Within LDA, cubic Na3LiI4 in P-43m is found to have a calculated Eg^dir of 3.708 eV.
rhombohedral In3Ga2P2As3 in R3m was studied in PBEsol (remark: doubtful: the gap is so narrow that the bands may be crossed or inverted), where its calculated Eg^dir equals 0.044 eV.
When SnO2 (P42/mnm) is measured, the band gap is 3.6 eV (rutile, single crystal). Within HSE06@PBE, rutile SnO2 in P42/mnm is found to have a calculated Eg^dir of 3.046 eV.
Within PBE+D3(BJ), Tl2Al2SSe3 in P3m1 (-1.6% uniaxial strain along [1-100]) is found to have a calculated Eg^dir of 0.675 eV.
CdSnO2 in P4mm (on the lattice of MgSnO2) was studied in r2SCAN+D3(BJ), where its calculated Eg^dir equals 1.273 eV.
trigonal In8Te2Se3S3 in P3m1 (uniaxial strain ε = -0.8% along [1-100]) was studied in PBE+D3(BJ) (remark: doubtful: the gap is so narrow that the bands may be crossed or inverted), where its calculated Eg^dir equals 0.075 eV.
rhombohedral Sr3Bi2O8 in R-3m was studied in PBE0, where its calculated Eg^dir equals 3.398 eV.
Within r2SCAN, rhombohedral Hf2Zr3O10 in R-3m (at 5 GPa) is found to have a calculated Eg^dir of 4.236 eV.
Within PBE, an atomically thin sheet of In2SeS is found to have a calculated Eg^dir of 1.651 eV.
monoclinic Rb2O6IBr in Cm was studied in GW (G0W0@PBE), where its calculated Eg^dir equals 4.753 eV.
Within HSE06, hexagonal Na2SeO in P63mc is found to have a calculated Eg^dir of 0.980 eV.
Within HSE06@PBE, InGaAl2N4 in Cm is found to have a calculated Eg^dir of 3.085 eV.
Sr2HfSnO6 in P4/mmm (at 5 GPa) was studied in HSE06@PBE, where its calculated Eg^dir equals 5.178 eV.
K2TaNbO6 in P4mm (-1% biaxial strain in the (001) plane) was studied in GW (G0W0@PBE), where its calculated Eg^dir equals 3.763 eV.
Within HSE06@PBE, In3AlO6 in R3 (+1.6% biaxial strain in the (0001) plane, other dimensions held) is found to have a calculated Eg^dir of 2.903 eV.
Within SCAN, rhombohedral Pb2ZrTiO6 in R3m is found to have a calculated Eg^dir of 3.131 eV.
As measured, unstrained SiC (cubic, F-43m) has a smallest direct gap of 6.0 eV (300 K). Within HSE06@PBE, 2H-SiC in P63mc (uniaxial strain ε = +2.4% along [1-100]) is found to have a calculated Eg^dir of 4.863 eV.
Within GW (G0W0@PBE), trigonal LaYO3 in P3m1 (uniaxial strain ε = +2% along [11-20]) is found to have a calculated Eg^dir of 5.905 eV.
In the lab, GaP (F-43m) shows a smallest direct gap of 2.78 eV (E0 end point of the alloy series). Within GW (G0W0@PBEsol), zinc-blende GaP is found to have a calculated Eg^dir of 2.730 eV.
Within PBEsol, an atomically thin sheet of AlSe (uniaxial strain of +1.5% parallel to the shortest primitive vector, no Poisson relaxation) is found to have a calculated Eg^dir of 2.429 eV.
Experimentally, GaAlO3 (alloy, R-3c) has a band gap of 6.45 eV (film, XPS energy-loss onset). Within PBE0@PBE, rhombohedral GaAlO3 in R3c is found to have a calculated Eg^dir of 6.495 eV.
rhombohedral NaBiF4 in R-3m was studied in LDA, where its calculated Eg^dir equals 4.444 eV.
In experiments on TiO2 (I41/amd), the smallest direct gap is 3.98 eV (anatase, experiment quoted from earlier work). Within r2SCANh, anatase TiO2 in I41/amd is found to have a calculated Eg^dir of 3.669 eV.
PbAl2S4 in Cccm (-2% biaxial strain in the (001) plane) was studied in LDA, where its calculated Eg^dir equals 2.454 eV.